First-principles data

* Ta5Pb [Cmmm]: HSE06 cell volume per atom 18.8 Å³ per atom
* WC-type NbN [P-6m2]: LDA cell volume per atom 10.5 Å³ per atom; vs experimental value: volume = 10.44 Å³/atom (diffraction)
* orthorhombic MnCoSi, +2% (001) biaxial strain: PBEsol cell volume per atom 11.8 Å³ per atom; vs experimental value: unstrained MnCoSi (Pnma): volume = 12.27 Å³/atom (diffraction)
* Y$_{2}$CoIr$_{2}$Ni [C2/m]: r2SCAN cell volume per atom 16.3 Å³ per atom
* As$_{2}$SO$_{2}$ [C2], +4.5% (001) biaxial strain: rev-vdW-DF2 cell volume per atom 20.5 Å³ per atom
* Ba$_{4}$SbTe$_{2}$I [Fmmm]: r2SCAN cell volume per atom 44.7 Å³ per atom
* CH$_{4}$N$_{2}$Se [Pmc2$_{1}$], under an applied pressure of 3 GPa: rVV10 cell volume per atom 9.9 Å³ per atom
* CoCuAl [F$\bar{4}$3m]: EAM (force field) cell volume per atom 15.3 Å³ per atom
* Pt5CuSi [P4/mmm]: PBEsol cell volume per atom 14.8 Å³ per atom
* CaTi$_{2}$O$_{4}$ [Cmcm]: PET-MAD-S 1.6 (machine-learned potential) cell volume per atom 10.7 Å³ per atom; vs experimental value: volume = 10.87 Å³/atom (diffraction)
* PbScAuSe3 [P21/m]: PET-OMAD-S (machine-learned potential) (remark: doubtful: it relaxed to a cell whose proportions differ from the given one's by over 8%) cell volume per atom 23.4 Å³ per atom
* ZnLuAlSe4 [I-4], at 4 GPa: PBEsol cell volume per atom 21.4 Å³ per atom
* ordered Mg$_{0.25}$Zn$_{0.25}$Hg$_{0.5}$Te [I$\bar{4}$2m]: B3LYP cell volume per atom 35.1 Å³ per atom
* AlB2-type CrB$_{2}$ [P6/mmm], +1% uniaxial deformation along [0001]: rVV10 cell volume per atom 7.8 Å³ per atom; vs experimental value: unstrained CrB2 (P6/mmm): volume = 7.82 Å³/atom (diffraction)
* Gd$_{2}$AgZn [P4/mmm], -1% (001) biaxial strain: HSE06 cell volume per atom 24.1 Å³ per atom
* Cd$_{6}$TiO$_{8}$ [Fm$\bar{3}$m]: r2SCAN cell volume per atom 13.6 Å³ per atom
* Be$_{3}$CdCu$_{3}$S$_{7}$ [R3m]: PBEsol cell volume per atom 16.6 Å³ per atom
* Sc$_{2}$Cu$_{2}$Ga [P4/mbm], -1.2% uniaxial deformation along [110]: r2SCAN cell volume per atom 16.8 Å³ per atom
* Ti5C4O [R-3m]: HISS cell volume per atom 9.9 Å³ per atom
* lime (CaO): r2SCAN+rVV10 cell volume per atom 13.8 Å³ per atom; vs experimental value: volume = 13.92 Å³/atom (300 K, diffraction)
* CoNiPt2 [P-1]: EAM (force field) cell volume per atom 12.7 Å³ per atom
* Sr2Cu3GaSn4 [P-4m2]: PBEsol cell volume per atom 22.2 Å³ per atom
* TiVO4 [I41md]: PBEsol cell volume per atom 10.0 Å³ per atom
* CaYSe$_{2}$ [R$\bar{3}$m], +4.5% (0001) biaxial strain: PBEsol cell volume per atom 25.0 Å³ per atom